Calculated properties

- boron nitride in Fmm2, nanosheet, 4-layer slab: rev-vdW-DF2 cleavage energy 0.37 J/m2
- SnSi2Ge3 in P3m1, neutral Ge on the Sn site (GeSn), 24-atom cell, chemical potentials of the pure elements: MACE-MPA-0 (machine-learned potential) formation energy -0.20 eV
- zinc-blende beryllium selenide: PET-OMat-S (machine-learned potential) volume 17.4 Å³/atom
- Cd4S2SeTe in Cm, (010) surface, 4.3 Å film: HSE06@PBE calculated band gap 3.07 eV
- ordered GaP0.5As0.5 (001) surface in C2/m, 6.7-Å-thick slab: HSE06@PBE ionization energy 5.34 eV
- TiSnSe4 in P2/m: r²SCAN+SOC density of states at the Fermi level 0.234 states/eV per atom
- B1 yttrium monoantimonide: PBE shear modulus (Hill average) 36.11 GPa, Young's modulus (Hill average) 90.32 GPa, elastic constant C11 145.5 GPa, elastic constant C12 17.79 GPa, elastic constant C44 24.18 GPa, Poisson's ratio (Hill average) 0.251
- magnesium monoxide (110) surface, 9.0-Å-thick slab: PBE mean distance to the nearest neighbour 2.048 Å, distance between the film's outermost nuclei 7.423 Å, shortest distance between two atoms 2.017 Å
- CoNiSi4 in Pmmn, neutral Co interstitial (Co_{i}), simulation box of 24 atoms: PBEsol density of states within about 0.4 eV of the Fermi level 0.231 states/eV per atom
- orthorhombic nickel monogermanide in Pnma: PBE volume 13.7 Å³/atom; vs experiment: volume = 13.40 Å³/atom (diffraction)
- silicon(IV) oxide in C2, O-site N (NO) (site 3 of 8), N doping level: 12.5%: PBE net spin moment of the cell 1 μB
- vacancy-ordered double perovskite rubidium hexachlorotitanate(IV), (111)-oriented surface, 17.7-Å-thick slab: PBE surface energy 0.06 J/m2
- ordered W0.75Mo0.25Si2 (010) surface in Immm, 3.9-Å-thick slab: r2SCAN calculated band gap 0.00 eV
- SnSiO4 in Pc: r2SCAN volume 16.5 Å³/atom
- TaNbMo3 in R3m, (11-20) surface, 4.5 Å film: revPBE (remark: doubtful: it includes the strain energy of another functional's geometry) surface energy 2.69 J/m2
- Cd4HgSSe4 in R3m: Stillinger-Weber (force field) volume 27.2 Å³/atom